* BaNb2O6 (space group C2/m), -0.8% uniaxial strain along [001]: DFT (PBEsol) (remark: without LO-TO splitting) maximum zone-center phonon frequency (no LO-TO splitting) 837 cm-1
* NiSiO3 (space group R-3), -0.75% uniaxial strain along [0001]: hybrid DFT (HSE06) (remark: without LO-TO splitting) maximum zone-center phonon frequency (no LO-TO splitting) 807 cm-1
* rhombohedral ordered ZnS0.2Se0.6Te0.2 (space group R3m): DFT (r2SCAN) (remark: without LO-TO splitting) maximum zone-center phonon frequency (no LO-TO splitting) 319 cm-1
* Ra2AsI (space group R-3m), -3% uniaxial strain along [11-20], other dimensions held: DFT (r2SCAN) (remark: without LO-TO splitting) maximum zone-center phonon frequency (no LO-TO splitting) 136 cm-1
* BeHg3Te4 (space group P-4m2): PBEsol+D3(BJ) (remark: without LO-TO splitting) maximum zone-center phonon frequency (no LO-TO splitting) 427 cm-1
* ZnNi4AlP (space group P4/mmm): DFT (PBEsol) (remark: without LO-TO splitting) maximum zone-center phonon frequency (no LO-TO splitting) 375 cm-1
* cubic InB3N4 (space group P-43m), at 6 GPa: DFT (PBEsol) (remark: without LO-TO splitting) maximum zone-center phonon frequency (no LO-TO splitting) 1016 cm-1
* orthorhombic ordered Sc0.75Ga0.25N (space group Cmmm), -0.5% biaxial strain in the (010) plane: DFT (r2SCAN) (remark: without LO-TO splitting) maximum zone-center phonon frequency (no LO-TO splitting) 686 cm-1
* B2 NiMn (space group Pm-3m), +4.5% uniaxial strain along [111]: AM05 (remark: without LO-TO splitting) maximum zone-center phonon frequency (no LO-TO splitting) 262 cm-1
* K2GeClBr3 (space group Immm): rev-vdW-DF2 (remark: without LO-TO splitting) maximum zone-center phonon frequency (no LO-TO splitting) 131 cm-1
* tetragonal LaLuCu2O2S2 (space group P4mm): hybrid DFT (HSE06) (remark: without LO-TO splitting) maximum zone-center phonon frequency (no LO-TO splitting) 515 cm-1
* orthorhombic ordered InTe0.5S0.5 (space group Pmn21), +2% uniaxial strain along [001]: DFT (PBEsol) (remark: doubtful: it relaxed to a cell whose proportions differ from the given one's by over 8%; without LO-TO splitting) maximum zone-center phonon frequency (no LO-TO splitting) 269 cm-1
* monoclinic Sn2Si3C3 (space group Pm), +1% biaxial strain in the (100) plane, other dimensions held: PET-MAD-S 1.6 (machine-learned potential) (remark: without LO-TO splitting) maximum zone-center phonon frequency (no LO-TO splitting) 1067 cm-1
* monoclinic AgCuC2 (space group C2/m): DFT (PBEsol) (remark: without LO-TO splitting) maximum zone-center phonon frequency (no LO-TO splitting) 528 cm-1
* monoclinic V2MoTe6 (space group C2/m): rVV10 (remark: without LO-TO splitting) maximum zone-center phonon frequency (no LO-TO splitting) 300 cm-1
* orthorhombic TiMo5AlAg (space group Pmm2): DFT (PBEsol) (remark: without LO-TO splitting) maximum zone-center phonon frequency (no LO-TO splitting) 330 cm-1
* tetragonal Rh3Sn (space group I4/mmm), -3% biaxial strain in the (100) plane: DFT (r2SCAN) (remark: without LO-TO splitting) maximum zone-center phonon frequency (no LO-TO splitting) 240 cm-1
* Hf2WAl3 (space group R-3m): PET-OMAD-S (machine-learned potential) (remark: without LO-TO splitting) maximum zone-center phonon frequency (no LO-TO splitting) 484 cm-1
* cubic Zn6HfO8 (space group Fm-3m): HISS (remark: without LO-TO splitting) maximum zone-center phonon frequency (no LO-TO splitting) 694 cm-1
* rhombohedral MgSiO3 (space group R32), at 8 GPa: DFT (PBEsol) (remark: without LO-TO splitting) maximum zone-center phonon frequency (no LO-TO splitting) 842 cm-1; vs measured: MgSiO3 (R-3) at ambient pressure: highest zone-centre phonon = 802 cm⁻¹ (powder, 293 K, Raman spectroscopy)
* orthorhombic ordered CsNa0.5Li0.5ZnSe2 (space group C222): LC-ωPBE (remark: without LO-TO splitting) maximum zone-center phonon frequency (no LO-TO splitting) 411 cm-1
* tetragonal LaNbS4 (space group I41/a): MACE-MPA-0 (machine-learned potential) (remark: without LO-TO splitting) maximum zone-center phonon frequency (no LO-TO splitting) 376 cm-1
* HgZnPb2Bi4 (space group I-4), on the lattice of HgZnSn2Bi4: DFT (PBEsol) (remark: without LO-TO splitting) maximum zone-center phonon frequency (no LO-TO splitting) 172 cm-1
* PdCd (space group Pnma): DFT (r2SCAN) (remark: without LO-TO splitting) maximum zone-center phonon frequency (no LO-TO splitting) 181 cm-1
* SnGeSSe (space group Pmmn), at 1 GPa: DFT (PBEsol) (remark: without LO-TO splitting) maximum zone-center phonon frequency (no LO-TO splitting) 185 cm-1
* Al3Y (space group Pm-3m), on the lattice of Mg3Y: DFT (r2SCAN) (remark: without LO-TO splitting) maximum zone-center phonon frequency (no LO-TO splitting) 177 cm-1
* Sr3Sc2O5S (space group P4/mmm), +2.25% biaxial strain in the (001) plane: r²SCAN+D3(BJ) (remark: without LO-TO splitting) maximum zone-center phonon frequency (no LO-TO splitting) 754 cm-1
* trigonal ZrPtS3Te (space group P3m1), on the lattice of ZrHfS3Te: rVV10 (remark: without LO-TO splitting) maximum zone-center phonon frequency (no LO-TO splitting) 303 cm-1
* Ir2CuPtAl4 (space group C222): DFT (r2SCAN) (remark: without LO-TO splitting) maximum zone-center phonon frequency (no LO-TO splitting) 481 cm-1
* rhombohedral HgGa4P4Te (space group R3m): DFT (r2SCAN) (remark: without LO-TO splitting) maximum zone-center phonon frequency (no LO-TO splitting) 370 cm-1
* monoclinic Cs3KRb2Au3I3 (space group Cm): DFT (r2SCAN) (remark: without LO-TO splitting) maximum zone-center phonon frequency (no LO-TO splitting) 97 cm-1
* Mg2ZnAs2 (space group P3m1): DFT (PBEsol) (remark: without LO-TO splitting) maximum zone-center phonon frequency (no LO-TO splitting) 302 cm-1